Formula, Symmetry, System, lab value, Functional, Average volume per atom [A^3/atom]
BaSc2S4O12, P-1, -, -, r2SCAN, 14.9
LaHfPO6, P312, -, -, r2SCAN, 12.6
Pd8Al, I4/mmm, 6 GPa, -, EAM (force field), 14.4
Sr4ZnCdSn4O2S12, P-4, -, -, MACE-MPA-0 (machine-learned potential), 26.0
TiC, P-6m2, -, TiC (Fm-3m): volume = 10.13 Å³/atom (diffraction), r2SCAN, 10.8
Mg3AuIn2, P4/mmm, -, -, PBEsol, 20.8
Zn3CdSn4As6Sb2, P1, -, -, r2SCAN, 27.6
MgCdTe2, Pmc21, -, -, HSE06, 34.5
CuAlSiO4, I-4, -, -, r2SCAN, 12.0
MgCd3STe3, R3m, -, -, PET-OMat-S (machine-learned potential), 33.2
SnCdTe2, R3m, -, -, LDA, 38.0
Cu2HgSnTe4, I-42m, -, -, PET-OMat-S (machine-learned potential), 31.1